Task: estimate the r²SCAN+rVV10 result for KZnP (potassium zinc phosphide) in No. 194.
Answer: E_form -0.58 eV/atom

Task: estimate the r²SCAN+rVV10 result for the (0001) surface plane of Li₃YSb₂ (lithium yttrium antimonide) in No. 164.
Answer: surface energy σ 0.61 J m⁻²

Q: What does r²SCAN give for ZnTe–CdTe alloy (10% CdTe) doped with As to 10^17.5 cm⁻³ and grown at 500 °C at anion share 0.4 (remark: in holes, at the solubility limit)?
A: The common logarithm of the doping limit per cubic centimetre is 19.43.

Experimentally, Rb2LiVO4 (Cmc21) has a band gap of 3.8 eV (orthorhombic Cmc21, powder, UV-vis-NIR diffuse reflectance).
Q: What does mBJ give for Rb2LiVO4 in Cmc21?
A: The theoretical Eg (mBJ) is 4.70 eV.

Task: estimate the PET-MAD corrected by r²SCAN, by classical dynamics result for Pb₈Zn₃F₂₂ (lead zinc fluoride) in No. 2 (element: F, temperature: 800, vacancies: 0) (remark: the mean slope of a curved Arrhenius plot).
Answer: Ea for F diffusion (perfect lattice, DFT-corrected MLIP-MD) 0.48 eV

Q: What does r2SCAN give for AgPt₇O₁₆ (silver platinum oxide) in No. 2 (remark: the magnetic order is undecided)?
A: The net magnetic moment μ is 0.04 μ_B/atom.

Task: estimate the r2SCAN result for BaNi₄Ge (barium nickel germanide) in No. 65.
Answer: E_form -0.09 eV/atom

Task: estimate the r2SCAN result for K₂CuRhCl₆ (potassium copper rhodium chloride) in No. 148 (temperature: 600, doping: 20).
Answer: two-signed Seebeck coefficient at 600 K -125 μV/K

Q: What does r²SCAN+rVV10 give for BiCdO2Cl in P21/m?
A: The electron effective mass m* is 0.62 m₀.

Task: estimate the r²SCAN+rVV10 result for the (0001) surface of ZnAl2Se3S in R-3m.
Answer: ionization potential (semilocal DFT) 5.36 eV and EA (semi-local DFT) 3.28 eV

When YF3 (Pnma) is measured, the formation enthalpy is -1718.8 kJ/mol (298 K).
Task: estimate the r2SCAN result for orthorhombic yttrium(III) fluoride.
Answer: E_form -4.49 eV/atom

Task: estimate the HSE06 result for Li₂PdCl₆ (lithium palladium chloride) in No. 148.
Answer: theoretical min. direct gap 2.67 eV

Task: estimate the r²SCAN+rVV10 result for NaYTiO₄ (sodium yttrium titanium oxide) in No. 129.
Answer: net magnetic moment μ 0.00 μ_B/atom

Task: estimate the the study of a defect (r²SCAN, against HSE06's band edges, with one trapped carrier's self-interaction removed) result for As on Se's site in CdAl2Se4 in Fd-3m.
Answer: energy of formation of the defect with the Fermi energy at the gap centre, in the growth limit that favours it 1.11 eV

Task: estimate the r2SCAN result for the Zr-Mo compound ZrMo₃ in No. 223.
Answer: volumetric mass density 9.07 g/cm^3, decomposition energy (negative if stable) 354 meV atom⁻¹, cohesive energy (E_coh) 5.39 eV/atom and electronic DOS g(EF) 1.01 per eV per atom

Q: What does r2SCAN give for Hg3Cd in P63/m?
A: The atomic volume is 25.1 Å3/atom.

Task: estimate the PBEsol result for the Nd-Ni-Al compound NdNiAl in No. 189.
Answer: E_form -0.50 eV/atom

Q: What does r²SCAN+rVV10 give for LuAuO4 in Cmmm?
A: The atomic volume is 12.6 Å3/atom.

Experimentally, ThS (Fm-3m) has a density of 9.56 g/cm³ (cubic) and a cohesive energy of 6.55 eV per atom (heat of atomization).
Task: estimate the PBE result for NaCl-type thorium monosulphide.
Answer: volumetric mass density 9.39 g/cm^3, decomposition energy (negative if stable) -213 meV atom⁻¹, cohesive energy (E_coh) 6.53 eV/atom and electronic DOS g(EF) 0.68 per eV per atom

Q: What does r2SCAN give for the (105) surface plane of Pd-Pt-Sn compound PdPt₅Sn₂ in No. 107?
A: The surface energy σ is 1.54 J m⁻².

Task: estimate the PBEsol result for Si: the Si(001) surface with 3 Ge added, structure 57448b.
Answer: E_rel (start = 0) -0.51 eV

Task: estimate the r²SCAN+rVV10 result for the La₅P₄Se(001) surface in No. 71.
Answer: work function φ 2.66 eV

Task: estimate the r2SCAN result for Ba₂HIO₆ in No. 8.
Answer: hydrogenic donor binding energy 120.71 meV, effective donor Bohr radius aD 6.0 Å and ε_static (point-charge screening) 11.0

Q: What does r²SCAN+rVV10, against HSE06's band edges give for interstitial H in ZrRhSb in F-43m?
A: The donor energy level below the bottom of the conduction band is 0.55 eV, the acceptor CTL w.r.t. VBM is 1.00 eV and the min(ET − EV, EC − ET) for the deepest defect level is 0.55 eV.